{"compound": "G-phase Ti₆Ni₁₆Ge₇", "method": "LDA", "formation energy per atom [eV per atom]": -0.56}
{"compound": "rock-salt LaBi", "experiment": "formation enthalpy = -53 kcal/mol (NaCl type)", "method": "r²SCAN", "formation energy per atom [eV per atom]": -1.31}
{"compound": "HfZr₂Pt₉", "space_group": "P4/mmm, no. 123", "method": "r²SCAN", "formation energy per atom [eV per atom]": -1.12}
{"compound": "Gd₄SiS₃", "space_group": "I4/mmm, no. 139", "method": "r²SCAN", "formation energy per atom [eV per atom]": -1.96}
{"compound": "ZnXe7I8F56", "space_group": "C2/m", "method": "r2SCAN+rVV10", "formation energy per atom [eV per atom]": -1.48}
{"compound": "Magnéli phase V₅O₉", "experiment": "formation enthalpy = -3393 kJ/mol, or -2.512 eV/atom (powder, 298.15 K, combustion calorimetry)", "method": "r2SCAN+U+rVV10", "formation energy per atom [eV per atom]": -2.50}
{"compound": "Sc₂ZrO", "space_group": "Cmmm, no. 65", "method": "r²SCAN", "formation energy per atom [eV per atom]": -1.57}
{"compound": "Sr₃ZrSn₁₂O₁₆", "space_group": "P1, no. 1", "method": "r²SCAN", "formation energy per atom [eV per atom]": -1.75}